| crystal | symmetry | case | method | bulk modulus [GPa] | measured |
|---|---|---|---|---|---|
| tetragonal InGaAl2N4 | P-4m2 | - | MACE-MPA-0+D3(BJ) (machine-learned potential) | 179 | - |
| rhombohedral Ga4P2AsSb | R3m | at the lattice parameters of In4P2AsSb | MACE-MPA-0+D3(BJ) (machine-learned potential) | 19 | - |
| monoclinic zinc tin trioxide | P2/c | - | PBE | 91 | - |
| rock-salt magnesium selenide | Fm-3m | - | PBEsol | 65 | bulk modulus 62.8 GPa (powder, energy-dispersive X-ray diffraction under pressure) |